[PET-MAD-S 1.6+D3(BJ) (machine-learned potential)] Sc2In2AlGaN6 (space group Cm, #8): heat of formation = -0.98 eV/atom
[PBE] MgPb(110) (space group P4/mmm, #123), 15.7 Å thick: electronic density of states near the Fermi level (within about 0.2 eV) = 0.484 states/eV per atom
[PBE] heideite (FeTi2S4), (001) surface plane, 5.3 Å thick: work function φ = 4.43 eV
[PW91] Pt5InPb (space group P4/mmm, #123), neutral In-on-Pt antisite (InPt) (12-fold site), 28 atoms/cell: electronic density of states near the Fermi level (within about 0.4 eV) = 0.408 states/eV per atom
[PET-MAD-S 1.6 (machine-learned potential)] Zn2Al3 (space group Immm), (001) surface, 7.1 Å film: E_surf = 1.03 J/m^2
[vdW-DF-C09] LaCoSi (space group P4/nmm, #129): magnetic moment = 0.08 μB/atom
[LDA] Zn3GaBN4 (space group Cc, #9): average electron effective mass = 0.27 m_0
[PW91] BaPb(010) (space group Cmcm, #63), 6.5 Å thick (remark: doubtful: it includes the strain energy of another functional's geometry): E_surf = 0.26 J/m^2
[PBEsol] ordered InCl0.5I0.5 (space group C2/m, #12): theoretical band gap = 0.98 eV
[r²SCAN+rVV10] AuSb2GaTe5 (space group P3m1, #156), neutral Au vacancy (VAu), 36-site supercell, all Δμ = 0 relative to the elemental phases (remark: doubtful: it includes the strain energy of another functional's geometry): E_f = 0.19 eV
[PBEsol] L10 FePt (space group P4/mmm), (110) surface, 9.5 Å film: work function φ = 4.99 eV
[RPBE] O3-NaScO2 (space group R-3m), (11-20) surface, 4.7 Å film (remark: doubtful: it includes the strain energy of another functional's geometry): E_surf = 1.52 J/m^2
[PBE+D3(BJ)] YTaBr7Cl (space group P1, #1): mass density = 4.475 g/cc, average nearest-neighbor distance ⟨d_NN⟩ = 2.535 Å, unit cell dimension a = 6.501 Å, lattice parameter b = 6.549 Å, length of lattice vector c = 7.788 Å, average distance from Cl to the nearest atom = 2.402 Å
[PBE] WMo3 (space group Cmme), (110) surface, 3.9 Å film: electronic density of states near the Fermi level (within about 0.2 eV) = 1.223 states/eV per atom
[PBE] ordered BaZr0.5Ti0.5O3 (space group Fm-3m, #225), neutral O vacancy (VO), 30-site supercell, all Δμ = 0 relative to the elemental phases: E_f = 5.92 eV
[r²SCAN+D3(BJ)] In6Te2Se3S (space group Cm), sheet, 1 layer: VBM depth below vacuum = 6.04 eV
[PBEsol] brookite (titanium dioxide), (010) surface plane, 4.6 Å thick: E_vac − E_CBM = 4.65 eV; vs experiment: TiO2 (rutile, P42/mnm): electron affinity = 4 eV
[PBEsol] ordered PtCd0.5Zn0.5(110) (space group P4/mmm, #123), 4.1 Å thick: E_surf = 1.59 J/m^2
[PBEsol] CaTaO3 (space group R-3m, #166): electronic density of states near the Fermi level (within about 0.4 eV) = 0.231 states/eV per atom
[PET-MAD-S 1.6 (machine-learned potential)] ordered Ta0.5Nb0.5Se4 (space group P422, #89): S-wave velocity of the polycrystalline material = 2.337 km/s, elastic Debye temperature θ_D = 269.5 K
[PBE] cobalt monoboride (space group Pnma, #62), Fe atom occupying a Co lattice site (FeCo), dopant: Fe, 25%: electronic density of states near the Fermi level (within about 0.4 eV) = 0.545 states/eV per atom, spin polarisation near the Fermi level = -31.39 %, total spin moment per cell = 0.901 μB, highest spin moment of any atom = 0.905 μB
[PBE] tungsten disulfide, neutral S vacancy (VS) in a sheet, sulfur-rich, 36 atoms/cell: E_f = 2.84 eV
[r²SCAN] ordered Hf0.5Ti0.5Si2 (space group P-1, #2): electronic density of states near the Fermi level (within about 0.4 eV) = 0.253 states/eV per atom
[HSE06] ordered In0.75Al0.25P (space group Pmm2, #25), neutral Al-on-In antisite (AlIn) (site 1 of 2), 32 atoms/cell: theoretical largest gap near E_F = 1.902 eV, theoretical occupied-unoccupied gap = 1.902 eV; vs experiment: In0.75Al0.25P (alloy, P63mc): band gap = 2.05 eV (nanostructure, 300 K, cathodoluminescence)
[PBE] AgAlSSe(010) (space group Cc, #9), 12.5 Å thick: theoretical band gap = 1.67 eV
[PET-MAD-S 1.6 (machine-learned potential)] ordered In0.4Ga0.2Al0.4As (space group R3m, #160): atomic volume = 25.0 Å³/atom
[PBEsol] orthorhombic barium bromide(001) (space group Pnma, #62), 19.7 Å thick: E_surf = 0.24 J/m^2
[PET-OMAD-S+D3(BJ) (machine-learned potential)] MgZn2S2Se (space group P3m1), (11-20) surface, 3.9 Å film: E_surf = 0.62 J/m^2
[PBEsol] ZrO2 (space group P42/nmc): unit cell dimension a = 3.587 Å, length of lattice vector c = 5.176 Å, mass density = 6.145 g/cc, average nearest-neighbor distance ⟨d_NN⟩ = 2.077 Å, avg. distance from Zr to its 4 NNs = 2.077 Å; vs experiment: a = 3.596, c = 5.177 Å (diffraction), density = 6.09 g/cm³ (tetragonal, ceramic, Y2O3-stabilised)
[PBE] ordered Ta0.5Nb0.5WS4, 2D form: electronic density of states near the Fermi level (within about 0.4 eV) = 0.420 states/eV per atom, mean 2D Young's modulus = 116.8 N/m, mixing enthalpy ΔH_mix with respect to NbWS4 and TaWS4 in the same 2D structure = -0.405 meV atom⁻¹
[PBEsol] CaZn2Ge2(100) (space group P4/nmm, #129), 6.3 Å thick: E_surf = 0.87 J/m^2
[PBEsol] tin monoxide, F atom occupying an O lattice site (FO) in a sheet, dopant: F, 5.56%: electronic density of states near the Fermi level (within about 0.4 eV) = 0.159 states/eV per atom